{"formula": "scandium tantalate", "sg": "Pnc2", "xc": "DFT-r2SCAN", "volume [Å³ per atom]": 11.7}
{"formula": "Cs2VI2Cl3", "sg": "Cmmm", "xc": "r2SCAN+U+rVV10", "net magnetic moment [μB per atom]": 0.00}
{"formula": "AsClF4", "sg": "Cmcm", "xc": "r2SCAN+D4", "net magnetic moment [μB per atom]": 0.00}
{"formula": "RbLi2YF6", "sg": "Pmma", "xc": "DFT-r2SCAN", "density [g/cm³]": 3.98, "energy above competing phases [meV/atom]": 87, "cohesive energy [eV/atom]": 4.91}
{"formula": "LiVS2", "sg": "P-3m1", "experimental value": "volume = 15.19 Å³/atom (diffraction)", "xc": "DFT-r2SCAN", "volume [Å³ per atom]": 15.8}
{"formula": "Tc5Si3", "sg": "I4/mcm", "xc": "DFT-r2SCAN", "formation energy [eV per atom]": -0.43}
{"formula": "cesium silver antimony chloride double perovskite", "xc": "r2SCAN+rVV10", "density [g/cm³]": 3.93, "energy above competing phases [meV/atom]": -13, "cohesive energy [eV/atom]": 3.13}
{"formula": "K3Sb2(NO3)2F7", "sg": "C2/m", "xc": "DFT-HSE06", "calculated band gap [eV]": 4.96}
{"formula": "behierite (tantalum borate)", "experimental value": "volume = 8.82 Å³/atom (diffraction)", "xc": "DFT-HSE06", "volume [Å³ per atom]": 8.8}
{"formula": "BaSrThHfO6", "sg": "R3", "xc": "DFT-r2SCAN", "formation energy [eV per atom]": -3.60}
{"formula": "KCuNpS3", "sg": "Cmcm", "xc": "DFT-r2SCAN", "density [g/cm³]": 5.07, "cohesive energy [eV/atom]": 4.54}
{"formula": "KMnCl3", "sg": "Pm-3m", "xc": "PET-OMat, harmonic (on a structure that the potential relaxed and DFT didn't)", "lowest optical phonon at Γ (negative if imaginary) by a learned potential [cm⁻¹]": 50, "highest phonon at Γ without the LO shift by a learned potential [cm⁻¹]": 215, "lowest phonon among the waves that double the cell (negative if imaginary) by a learned potential [cm⁻¹]": -53, "most imaginary phonon (negative, or 0 if there is none) by a learned potential [cm⁻¹]": -53, "top of the phonon spectrum by a learned potential [cm⁻¹]": 285, "frequency of the octahedra's tilt (negative if imaginary) by a learned potential [cm⁻¹]": -53}
{"formula": "Mo5GeB2", "sg": "I4/mcm", "xc": "DFT-r2SCAN", "shear modulus [GPa]": 135, "Young's modulus [GPa]": 347}
{"formula": "Sr2N3", "sg": "P1", "xc": "DFT-r2SCAN", "formation energy [eV per atom]": -0.57}
{"formula": "tetragonal dimanganese antimonide", "sg": "P4/nmm", "experimental value": "ordered moment = 2.13 μB (Cu2Sb type, for Mn, M(I) site), saturation magnetisation = 0.29 T (293 K)", "xc": "DFT-PBE", "largest atomic moment [μB]": 3.35, "magnetisation [T]": 0.31, "size of the spin polarisation at Fermi level [%]": 23, "lead of parallel spins over the best other order [meV per magnetic atom]": -124}
{"formula": "Zn2GaPN4", "sg": "I-42m", "xc": "r2SCANh", "net magnetic moment [μB per atom]": 0.00}
{"formula": "Li4SrBi2", "sg": "R-3m", "xc": "r2SCAN+rVV10", "calculated band gap [eV]": 0.87}
{"formula": "Pb2ThO4", "sg": "P4/nmm", "xc": "r2SCAN+rVV10", "static dielectric constant": 17.2}
{"formula": "KGa(SO4)2", "sg": "P-3", "xc": "DFT-HSE06", "volume [Å³ per atom]": 13.6}
{"formula": "NiV(OH)6", "sg": "R3", "xc": "r2SCAN+U+rVV10", "volume [Å³ per atom]": 7.4}
{"formula": "Li2Ni3RuO8", "sg": "Pm", "xc": "r2SCAN+U", "formation energy [eV per atom]": -1.27}
{"formula": "SrSnP2Se6", "sg": "P2_1", "xc": "DFT-r2SCAN", "net magnetic moment [μB per atom]": 0.00}
{"formula": "K2PtP2", "sg": "Cmcm", "xc": "DFT-PBE", "calculated band gap [eV]": 0.72}
{"formula": "RbCrCl3", "sg": "Pm-3m", "xc": "DFT-r2SCAN", "largest atomic moment [μB]": 3.54, "magnetisation [T]": 0.38, "size of the spin polarisation at Fermi level [%]": 100, "lead of parallel spins over the best other order [meV per magnetic atom]": 47}